PET-OMat-S (machine-learned potential) run on ordered In0.5Ga0.5P0.25As0.75 (Pm) finished: volume = 26 Å³ per atom
DFT (PBEsol) run on trisodium antimonate (Na3SbO4) (P-43n), -2% biaxial strain parallel to (111) finished: volume = 15 Å³ per atom; vs experiment: unstrained Na3SbO4 (P2/c): volume = 12.21 Å³/atom (diffraction)
DFT (PBEsol) run on ordered HgS0.5Se0.25Te0.25 (P3m1) (remark: doubtful) finished: volume = 29 Å³ per atom
MACE-MPA-0 (machine-learned potential) run on TaWMo2Ge4Si4 (Imm2) finished: volume = 15 Å³ per atom